Computed values

[DFT (r2SCAN)] cubic AgCs2F6Na (space group Fm-3m, no. 225): volume per atom = 17 A^3/atom
[GW (G₀W₀@HSE06)] triclinic Nb2O5 (space group P-1, no. 2), at 16 GPa: calculated direct gap Eg,dir = 3.831 eV; vs experimental value: Nb2O5 (orthorhombic T-phase, Pbam) at ambient pressure: band gap 3.42 eV (powder, UV-vis spectroscopy)
[hybrid DFT (HSE06)] orthorhombic Al3Mo13 (space group Amm2, no. 38): D(E) averaged from about 0.4 eV below to about 0.4 eV above EF = 0.493 states/eV per atom
[rSCAN] trigonal Mo2Se3Te5W2 (space group P3m1, no. 156) (remark: doubtful: it includes the strain energy of another functional's geometry): ΔHf = -0.3 eV atom⁻¹